| Compound | Space group | Case | Functional | Volume [Å³ per atom] | experiment |
|---|---|---|---|---|---|
| In2AlGaP3As | Cm, No. 8 | - | PET-OMat-S (machine-learned potential) | 24.1 | - |
| GeSc4Te7 | P-3m1, No. 164 | +1.6% equibiaxial strain in (0001) | vdW-DF-cx | 29.7 | - |
| L12 NbZn3 | - | - | r²SCAN | 15.0 | volume 15.22 Å³/atom (diffraction) |
| CuPt-ordered Ga2PAs | R3m, No. 160 | +1.5% axial strain in the [11-20] direction | PBEsol+D3(BJ) | 21.4 | - |